Computed values

crystal & space group & case & functional & remark & result & observed \\
\hline
CdGa$_2$Se$_4$ (cadmium selenogallate) & #5 & silicon-on-gallium substitution (Si$_{Ga}$) (site 2 of 2), +1.5% equibiaxial strain parallel to (110), Si doping level 10% & GGA-PBE & - & lattice parameter along the a axis 8.254 angstrom; b 11.14 angstrom; c-axis length 5.895 angstrom; average bond length at the dopant site (4 nearest neighbors) 2.378 angstrom; atomic volume change ΔΩ/Ω$_0$ 0.332 % & - \\
LiZrTa(10$\bar{1}$0) surface & #194 & film thickness 12.4 Å & GGA-PBE & - & surface energy per unit area 1.3 J m⁻² & - \\
fcc gold & - & - & DFT-LDA & - & density of states within about 0.4 eV of the Fermi energy 0.315 states/eV per atom & - \\
Nb3MoS4Se4 & Pm & neutral Se vacancy (site 1 of 4), 24-atom cell & PBE+D3(BJ) & doubtful & density of states within about 0.4 eV of the Fermi energy 0.558 states/eV per atom & - \\
VCo2Al & Fm-3m & neutral Co vacancy, 32-atom cell, from the pure elements & r²SCAN+rVV10 & doubtful: it includes the strain energy of another functional's geometry & formation energy E$_f$ 2.1 eV & - \\
ZrSnS4 & P2/m & - & PBE+D3(BJ) & without LO-TO splitting & ω$_{max}$(Γ) 327 cm⁻¹ & - \\
C40 vanadium disilicide(0001) surface & - & film thickness 12.6 Å & BLYP & - & work function 3.6 eV & VSi2 (P6222): work function 3.2 eV (298 K) \\
SrB$_6$ (strontium boride) & #221 & (311) slab, film thickness 6.3 Å & HSE & - & calculated energy gap 0.0 eV & bulk SrB6 (cubic hexaboride, Pm-3m): band gap 1.15 eV (single crystal, ARPES) \\
In$_3$Ga$_2$P$_2$As$_3$(11$\bar{2}$0) surface & #160 & film thickness 8.3 Å & r²SCAN & - & avg. NN distance r$_{NN}$ 2.474 angstrom; separation of the film's two opposite outermost atomic planes 7.157 angstrom; shortest interatomic contact 2.315 angstrom & - \\
D019 WIr$_3$(0001) surface & - & film thickness 8.8 Å & GGA-PBEsol & - & surface energy per unit area 3.0 J m⁻² & - \\
Hg$_2$In(100) surface & #139 & film thickness 5.5 Å & PBE+D3 & - & work function 3.7 eV & - \\
Al5PAs3Sb & R3m & (11-20) surface, 4.0 Å film & GGA-PBEsol & - & surface energy per unit area 0.6 J m⁻² & - \\
cubic columbium carbide(001) surface & - & film thickness 6.7 Å & GGA-PBEsol & doubtful: it includes the strain energy of another functional's geometry & surface energy per unit area 1.8 J m⁻² & NbC (Fm-3m): mean surface energy 2.35 J/m² \\
zinc-blende gallium monoarsenide(110) surface & #216 & film thickness 4.1 Å & GGA-PBE & - & surface energy per unit area 0.4 J m⁻² & surface energy 0.87 J/m² ((110) face, fracture energy, fracture experiments) \\
Na$_4$SeO$_5$ & #2 & - & GGA-PBEsol & doubtful: it includes the strain energy of another functional's geometry & E$_f$ -1.3 eV atom⁻¹ & - \\
Au$_2$BrCl & #119 & - & HSE & - & calculated energy gap 2.4 eV & - \\
NiAl & R-3m & neutral Ni-on-Al antisite, 32-atom cell, Ni-rich & r²SCAN & - & formation energy E$_f$ -0.3 eV & - \\
Sc$_3$InN$_4$ & #65 & - & DFT-LDA & - & calculated maximum gap around the Fermi energy 0.637 eV; calculated E$_{LUMO}$ − E$_{HOMO}$ 0.637 eV & - \\
Fe$_4$Ni & - & (100) surface slab, ~12 Å slab cut parallel to the {211} planes of the cubic parent structure & r²SCAN & - & net spin moment 2.4 μB per atom & - \\
Cd2MgZnS2Se2 & Fmm2 & - & GGA-PBE & - & E$_f$ -0.8 eV atom⁻¹ & - \\
M-yttrium orthotantalate & #15 & neutral oxygen vacancy (V$_{O}$) (3-fold site), supercell of 24 atoms & GGA-PBEsol & - & calculated maximum gap around the Fermi energy 2.626 eV; calculated E$_{LUMO}$ − E$_{HOMO}$ 1.155 eV & undoped YTaO4 (C2/c): band gap 5.0 eV (transmittance) \\
ScTaO$_4$ (scandium orthotantalate) & #7 & - & MACE-MPA-0+D3(BJ) (machine-learned potential) & - & Hill shear modulus 69.53 GPa; aggregate Young's modulus Y (VRH) 181.4 GPa & - \\
LaY2N3 & P-3m1 & O substituting for N (next to 3 La and 3 Y), 1 in 12 & WC & doubtful: it includes the strain energy of another functional's geometry & energy of substitution -3.5 eV & - \\
NaSbO$_2$ (sodium metaantimonite) & #15 & - & MACE-MPA-0 (machine-learned potential) & - & softest optical mode frequency at q = 0 (negative if unstable) 21.39 cm⁻¹ & - \\
Sc$_3$InGa$_2$N$_6$ & #12 & - & GGA-PBE & - & atomic volume 11 Å³ per atom & - \\
Ga$_2$PSb(11$\bar{2}$0) surface & #156 & film thickness 4.1 Å & r²SCAN & - & IP 5.5 eV & - \\
ZrCoH$_3$ (zirconium cobalt trihydride) & #63 & (100) slab, film thickness 5.3 Å & GGA-PBEsol & - & surface energy per unit area 2.1 J m⁻² & - \\
InGaAsSb & P3m1 & neutral In-on-Ga antisite, 36-atom cell, from the pure elements & PET-OMat-S (machine-learned potential) & - & formation energy E$_f$ 0.2 eV & - \\
CaCdC$_2$O$_6$ & #148 & - & PBE+D3 & - & atomic volume 12 Å³ per atom & - \\
ZrTa$_2$C$_3$(10$\bar{1}$0) surface & #164 & film thickness 11.0 Å & WC & - & density of states within about 0.2 eV of the Fermi energy 0.278 states/eV per atom & - \\
cubic indium mononitride & - & - & GGA-PBE & - & lattice parameter along the a axis 5.054 angstrom; ρ 6.629 g/cm³; avg. NN distance r$_{NN}$ 2.188 angstrom; shortest interatomic contact 2.188 angstrom & a = 4.98 Å (cubic, 300 K), density 6.97 g/cm³ (cubic, X-ray) \\
Hf2TiC3 & Immm & (010) surface, 6.8 Å film & r²SCAN & - & density of states within about 0.2 eV of the Fermi energy 0.156 states/eV per atom & - \\